Computed values

tetragonal Pd2Ti(001) slab (space group I4/mmm), 12.9 Å thick film by HISS => theoretical band gap 0.0 eV
cubic plutonium monotelluride(110) slab (space group Fm-3m), 8.7 Å thick film by HSEsol => theoretical band gap 0.0 eV
monoclinic Ni2Sc2Zr3 (space group C2/m) by HSE06 => theoretical band gap 0.0 eV
tetragonal CrV8(100) slab (space group I4/mmm), 8.8 Å thick film by r2SCAN => theoretical band gap 0.0 eV
hexagonal CoNi5(11-20) slab (space group P-6m2), 6.1 Å thick film by HSE06 => theoretical band gap 0.0 eV
rhombohedral germanium monoselenide (space group R-3m), sheet, 3 layers thick by rVV10 => theoretical band gap 0.5 eV; vs measured: GeSe (Pnma): band gap = 1.26 eV (nanostructure, 4 layers, diffuse reflectance)
hexagonal Al3IrNi2Y3 (space group P-62m) by r2SCAN => theoretical band gap 0.0 eV
TiTa5Ge3 (space group R3) by HSE06 => theoretical band gap 0.0 eV
MoNbW2, (010) film, approximately 9 Å thick, indexed in the unit cell of the ordered structure by PBEsol => theoretical band gap 0.0 eV
tetragonal FePt2(101) slab (space group I4/mmm), 13.2 Å thick film by HSEsol => theoretical band gap 0.0 eV
tetragonal AuBaGeIn2 (space group I4mm) by HSE06 => theoretical band gap 0.0 eV
YMoN3 (space group P21/m), (010) surface, 5.4 Å film by PBEsol => theoretical band gap 1.0 eV